{"compound": "AlInSb2(11-20)", "space_group": "R3m", "system": "6.7 Å film", "method": "PBEsol", "electron affinity [eV]": 4.7}
{"compound": "SnSi4C5", "space_group": "I-4", "system": "neutral Si vacancy, 30-atom cell", "method": "PBEsol", "remark": "doubtful", "largest spin moment on one atom [μB]": 0.201}
{"compound": "C", "space_group": "Fd-3m", "system": "N substituting for C, 3.12% N", "method": "r2SCAN", "calculated widest gap near the Fermi level [eV]": 3.728, "calculated gap between filled and empty levels [eV]": 0.000, "measured": "undoped C (diamond, Fd-3m): band gap = 5.5 eV (bulk)"}
{"compound": "GaP", "method": "GLLB-SC", "calculated band gap [eV]": 2.5, "measured": "band gap = 2.27 eV"}
{"compound": "MnNaO2", "space_group": "P2/c", "method": "vdW-DF2", "largest spin moment on one atom [μB]": 3.430, "measured": "MnNaO2 (C2/m): ordered moment = 2.92 μB (for Mn)"}
{"compound": "Al3Ir", "space_group": "P6_3/mmc", "system": "Cu on the Al site (Cu_Al), 1 in 36", "method": "PBE", "substitution energy [eV]": -0.4}
{"compound": "TiCo2Al2", "space_group": "I4mm", "system": "(110) surface, 4.0 Å film", "method": "revPBE", "density of states within about 0.2 eV of the Fermi level [states/eV per atom]": 0.996}
{"compound": "beta-BiF3(010)", "system": "7.2 Å film", "method": "PBE+D3", "calculated smallest direct gap [eV]": 4.435}
{"compound": "AlInN2", "space_group": "P3m1", "method": "PBEsol", "volume [Å³ per atom]": 13}
{"compound": "greenockite (CdS)", "system": "(10-10) facet, 10.9 Å film", "method": "r2SCAN", "calculated band gap [eV]": 1.8, "measured": "bulk CdS (P63mc): band gap = 2.42 eV (bulk)"}
{"compound": "AlInO3", "space_group": "R3c", "method": "PBEsol", "volume [Å³ per atom]": 10}
{"compound": "BrClN2Ti2", "space_group": "R3m", "system": "Te on the Cl site (Te_Cl), 1 in 4", "method": "PBE+D3(BJ)", "lattice constant a [Å]": 3.399, "lattice constant c [Å]": 28.41, "mean distance from the doped site to its 6 nearest neighbours [Å]": 3.051, "change in volume per atom [%]": 3.199}
{"compound": "In6P3Sb2As", "space_group": "Cm", "system": "(010) surface, 6.5 Å film", "method": "PBEsol", "ionization potential [eV]": 5.0}
{"compound": "FeB-type BTi(010)", "system": "6.1 Å film", "method": "r2SCAN", "remark": "doubtful: it includes the strain energy of another functional's geometry", "surface energy [J/m²]": 3.3}
{"compound": "Sc2In2AlN5", "space_group": "Imm2", "method": "PBEsol", "remark": "doubtful", "hole mass (harmonic mean over directions) [m_e]": 0.559}
{"compound": "InN(10-10)", "system": "12.2 Å film", "method": "HSEsol", "calculated band gap [eV]": 0.8, "measured": "bulk InN (P63mc): band gap = 0.7 eV (photoluminescence)"}
{"compound": "Al2As2Ga2PSb", "space_group": "Fmm2", "system": "neutral Ga vacancy (V_Ga), 32-atom cell, from the pure elements", "method": "LDA", "remark": "doubtful: it includes the strain energy of another functional's geometry", "formation energy [eV]": 3.4}
{"compound": "CoCu2(0001)", "space_group": "P-3m1", "system": "12.7 Å film", "method": "revPBE", "density of states within about 0.2 eV of the Fermi level [states/eV per atom]": 0.851, "spin polarisation near the Fermi level [%]": -60.52, "largest spin moment on one atom [μB]": 1.631}
{"compound": "MgO6Si2Zn", "space_group": "I222", "method": "r2SCAN+D3(BJ)-ATM", "volume [Å³ per atom]": 14}
{"compound": "α-CsCl", "space_group": "Pm-3m", "system": "(110) surface, 11.5 Å film", "method": "PBEsol", "surface energy [J/m²]": 0.2}
{"compound": "antifluorite Be2B", "space_group": "Fm-3m", "method": "PBEsol+D3(BJ)", "calculated band gap [eV]": 0.0}
{"compound": "GaMgO4Sc", "space_group": "R3m", "method": "PBEsol", "lattice constant a [Å]": 3.299, "lattice constant c [Å]": 25.05}
{"compound": "Fe3Co2", "space_group": "R-3m", "method": "PBE", "density of states within about 0.2 eV of the Fermi level [states/eV per atom]": 0.775, "spin polarisation near the Fermi level [%]": -59.13, "largest spin moment on one atom [μB]": 2.600}
{"compound": "rock-salt BaTe", "space_group": "Fm-3m", "system": "(110) surface, 22.6 Å film", "method": "PBE", "surface energy [J/m²]": 0.5}
{"compound": "half-Heusler NiSbSc", "method": "PBEsol", "volume [Å³ per atom]": 18}
{"compound": "CGe5Si6", "space_group": "P1", "method": "PBEsol", "energy of mixing from SiGe and SiC in the Imm2 structure [meV/atom]": 76.64}
{"compound": "Ge2N4Si", "space_group": "Imma", "system": "Al on the Si site (Al_Si), 1 in 4", "method": "PBEsol", "remark": "doubtful: the moment doesn't fit the electron count, so bands are partly filled on this k-mesh", "net spin moment of the cell [μB]": 0.845, "largest spin moment on one atom [μB]": 0.057}
{"compound": "SiP", "system": "sheet", "method": "PBE+D3(BJ)", "remark": "doubtful: it includes the strain energy of another functional's geometry", "formation energy [eV per atom]": -0.1}
{"compound": "AlGaInN3", "space_group": "P3m1", "system": "neutral interstitial Al (Al_i), 36-atom cell, from the pure elements", "method": "PBEsol", "formation energy [eV]": 2.2}
{"compound": "TiNbSi4", "space_group": "Amm2", "method": "PBEsol", "density of states within about 0.2 eV of the Fermi level [states/eV per atom]": 0.412}
{"compound": "BiFS2Sr", "space_group": "P4/nmm", "method": "r2SCAN+D3(BJ)", "lattice constant a [Å]": 4.028, "lattice constant c [Å]": 13.91, "density [g/cm³]": 5.586, "mean distance to the nearest neighbour [Å]": 2.555, "mean spacing of the layers [Å]": 13.91, "measured": "a = 4.084, c = 13.798 Å (tetragonal LaOBiS2-type, powder XRD)"}
{"compound": "calcite-type CO3Zn", "system": "Au on the Zn site (Au_Zn), 1 in 6", "method": "PBE", "lattice constant a [Å]": 4.744, "lattice constant c [Å]": 15.63, "mean distance from the doped site to its 6 nearest neighbours [Å]": 2.338, "change in volume per atom [%]": 4.528}